DFT results

crystal; symmetry; method; remark; theoretical band gap [eV]; experiment
Bi12SiO20; I23, No. 197; G0W0 with spin-orbit coupling; -; 3.54; band gap = 3.25 eV (sillenite, single crystal)
InAs; P42/mnm; HSE06 hybrid DFT; -; 0.55; InAs (F-43m): band gap = 0.35 eV (298 K)
Ti2CN; Imma, No. 74; DFT (PBEsol); -; 0.00; -
NdScCl3; C2/m, No. 12; DD-r²SCANH; 4f levels left out; 1.22; -
CuRuO4; Cmmm; r2SCAN meta-GGA; -; 0.00; -
wurtzite-derived MgGeN2; -; HSE06 hybrid DFT; -; 4.18; MgGeN2 (Pna21): band gap = 4.28 eV (film, optical transmittance)
Ag2BeGeSe4; I-4; HSE06 hybrid DFT; -; 1.73; -
CrIr3; P-6m2, No. 187; r2SCAN meta-GGA; -; 0.00; -
Nb2O3; C2/c, No. 15; r²SCANh; -; 0.00; -
Cu2SiTe3; Cc; HSE06 hybrid DFT; -; 1.02; -
Y8InS4; I4/m, No. 87; r2SCAN meta-GGA; -; 0.00; -
Sr2Au3As; Fmmm, No. 69; r2SCAN meta-GGA; -; 0.00; -